KY2AgO4 (space group C2/m), -2.4% (010) biaxial strain
functional: PBEsol
cell length a: 11.50 Å
b lattice parameter: 3.483 Å
lattice parameter c: 5.824 Å
density ρ: 5.624 g/cm3
mean NN distance: 2.314 Å
minimum first-shell distance around Ag: 2.563 Å

Na2Re2AsP (space group P4mm)
functional: PBE
cell length a: 3.967 Å
lattice parameter c: 7.199 Å
density ρ: 7.687 g/cm3
mean NN distance: 2.642 Å
minimum first-shell distance around As: 2.547 Å
longest center-to-vertex distance in the As coordination polyhedron: 2.547 Å

Hf2Ti3N5 (space group C2/m), -2.4% (001) biaxial strain
functional: PBEsol
cell length a: 9.910 Å
b lattice parameter: 2.999 Å
lattice parameter c: 7.598 Å
density ρ: 9.601 g/cm3
mean NN distance: 2.106 Å
minimum first-shell distance around Ti: 2.074 Å

PrCo12B6 (space group R-3m)
functional: PBE
cell length a: 9.430 Å
lattice parameter c: 7.438 Å
measured: a = 9.485 Å (SrNi12B6 type, 298 K)

RbFeCl3 (space group P63/mmc), +2% (0001) biaxial strain
functional: r2SCAN
cell length a: 7.256 Å
lattice parameter c: 5.840 Å
density ρ: 3.089 g/cm3
mean NN distance: 2.710 Å
minimum first-shell distance around Cl: 2.480 Å
longest center-to-vertex distance in the Cl coordination polyhedron: 2.480 Å
measured: unstrained RbFeCl3 (P63/mmc): a = 6.99, c = 5.95 Å (4.2 K, neutron powder diffraction)

rhombohedral GeSe, +1% (0001) biaxial strain
functional: PBEsol
cell length a: 3.958 Å
lattice parameter c: 9.708 Å
density ρ: 5.733 g/cm3
mean NN distance: 2.687 Å
minimum first-shell distance around Ge: 2.687 Å
longest center-to-vertex distance in the Ge coordination polyhedron: 2.923 Å
measured: unstrained GeSe (Pnma): density = 5.6 g/cm³; unstrained GeSe (R3m): c = 10.01 Å (powder XRD)

SnSiO4 (space group C2)
functional: PBE
cell length a: 13.29 Å
b lattice parameter: 5.080 Å
lattice parameter c: 9.241 Å
density ρ: 2.998 g/cm3
mean NN distance: 1.741 Å
conventional unit-cell parameter β: 131.5 °

Sr3AsSb (space group Pm-3m)
functional: PBEsol
cell length a: 5.756 Å
density ρ: 4.001 g/cm3
mean NN distance: 3.117 Å
minimum first-shell distance around Sb: 4.070 Å
longest center-to-vertex distance in the Sb coordination polyhedron: 4.070 Å

LiAsF6 (space group R-3), +1.6% (0001) biaxial strain
functional: r2SCAN
remark: doubtful: two programs disagree under PBEsol
cell length a: 4.966 Å
measured: unstrained LiAsF6 (R-3): a = 5.016, c = 13.028 Å (powder XRD)

MoP (space group P-6m2), +1.6% uniaxial strain along [0001]
functional: PBEsol
cell length a: 3.193 Å
lattice parameter c: 3.223 Å
density ρ: 7.408 g/cm3
mean NN distance: 2.448 Å
minimum first-shell distance around P: 2.448 Å
longest center-to-vertex distance in the P coordination polyhedron: 2.448 Å
measured: unstrained MoP (P-6m2): density = 7.2 g/cm³ (X-ray); unstrained MoP (hP2, P-6m2): a = 3.23 Å

cubic PbTiO3 (space group Pm-3m)
functional: PBE
cell length a: 3.966 Å
density ρ: 8.064 g/cm3
mean NN distance: 2.148 Å
measured: a = 3.964 Å (cubic perovskite, cubic phase); PbTiO3 (P4mm): density = 7.9 g/cm³ (single crystal)

CoGa3 (space group P42/mnm)
functional: PBEsol
cell length a: 6.168 Å
lattice parameter c: 6.352 Å
density ρ: 7.369 g/cm3
mean NN distance: 2.341 Å
minimum first-shell distance around Ga: 2.337 Å
longest center-to-vertex distance in the Ga coordination polyhedron: 2.849 Å
measured: a = 6.237, c = 6.435 Å (diffraction)